Sn₄SrBa₃O₁₂ (Pmm2, no. 25) by DFT (PBEsol) → volume 13.8 Å³/atom
Zn2PtGa (F-43m) by SevenNet-0 (machine-learned potential) → volume 15.3 Å³/atom
CrGa₂O₅ (Cmcm, no. 63) by PBE+U → volume 11.3 Å³/atom
ZrSnSr₂O₆ (Fm3̄m, no. 225) by SCAN → volume 13.8 Å³/atom
PdPtFe₂ (Pmmm, no. 47) by SevenNet-0 (machine-learned potential) → volume 13.8 Å³/atom
AlScY₆N₈ (P2/m, no. 10), +1% uniaxial strain along [100] by PET-MAD-S 1.6 (machine-learned potential) → volume 13.6 Å³/atom
Ge2STe (P4/mmm) by SevenNet-l3i5 (machine-learned potential) → volume 24.0 Å³/atom
TiCrC2 (P4/mmm) by DFT (PBEsol) (remark: doubtful) → volume 9.0 Å³/atom
WAsBr (P6̄m2, no. 187) by PBE+D3(BJ) → volume 19.2 Å³/atom
InYN₂ (R3̄m, no. 166) by LAK → volume 14.0 Å³/atom
B2 NiAl (Pm-3m) by optB88-vdW → volume 12.3 Å³/atom [experiment: volume 11.96 Å³/atom (diffraction)]
Sn₄Ge₂Se₃Te₃ (P2/m, no. 10), at 4 GPa by PET-MAD-S 1.6 (machine-learned potential) → volume 26.2 Å³/atom
SnZrGeSi₃N₈ (R3m, no. 160), -1.2% uniaxial strain along [0001] by DFT (r2SCAN) → volume 10.2 Å³/atom
GaP (gallium monophosphide) (R3̄m, no. 166) by GFN1-xTB (tight binding) → volume 23.5 Å³/atom [experiment: GaP (F-43m): volume 20.24 Å³/atom (diffraction)]
L12 LiAu₃ by DFT (r2SCAN) → volume 16.6 Å³/atom [experiment: volume 15.68 Å³/atom (diffraction)]
perovskite yttrium orthochromite by MACE-MPA-0+D3(BJ) (machine-learned potential) (remark: not the ground state) → volume 11.3 Å³/atom
Fe₁₀Mo₂Sm (Immm, no. 71) by DFT (PBE) → volume 13.4 Å³/atom
H-phase Ti₂CS, at 2 GPa by PET-OMAD-S (machine-learned potential) → volume 12.0 Å³/atom [experiment: Ti2CS (P63/mmc) at ambient pressure: volume 12.49 Å³/atom (diffraction)]
PdPtSi₂ (P2₁/m, no. 11), +1.2% uniaxial strain along [001] by DFT (PBEsol) → volume 14.8 Å³/atom
Ga₂FeRu (P4/mmm, no. 123), at 6 GPa by DFT (PBE) → volume 12.8 Å³/atom
CuCs₃F₅ (P4/mbm, no. 127), +3% uniaxial strain along [110] by DFT (r2SCAN) → volume 22.7 Å³/atom
NbTi₄N₅ (C2/m, no. 12), +0.75% biaxial strain in the (100) plane by GFN1-xTB (tight binding) → volume 8.6 Å³/atom
VTaN₂ (P6̄m2, no. 187), +2.4% biaxial strain in the (10-10) plane by PET-MAD-S 1.6 (machine-learned potential) → volume 10.1 Å³/atom
Ti₂ZrPb₃O₉ (Pmm2, no. 25), +1% biaxial strain in the (001) plane by SevenNet-0+D3(BJ) (machine-learned potential) → volume 13.7 Å³/atom
InLiTl₂Cl₆ (P3̄m1, no. 164), +1% uniaxial strain along [0001] by PET-OMat-S (machine-learned potential) → volume 29.1 Å³/atom
CaPdF4 (I4/mcm) by CHGNet 0.3.0 (machine-learned potential) → volume 14.1 Å³/atom
TaK₃Sb₂O₉ (P3̄m1, no. 164) by DFT (PBE) → volume 13.3 Å³/atom
AuGaS2 (P3m1) by PBE+D3(BJ) → volume 21.9 Å³/atom
ZrSe₂ (zirconium(IV) selenide) (P4₂/nmc, no. 137) by DFT (PBE) → volume 24.2 Å³/atom
NiVSi₄ (R3̄m, no. 166) by DFT (PBE) → volume 14.3 Å³/atom
Pd₃CoGe₂Si₂ (Pm, no. 6) by PET-OMat-S (machine-learned potential) → volume 14.9 Å³/atom
tetragonal perovskite barium metatitanate, +2% uniaxial strain along [100] by DFT (LDA) → volume 12.5 Å³/atom [experiment: unstrained BaTiO3 (P4mm): volume 12.86 Å³/atom (diffraction)]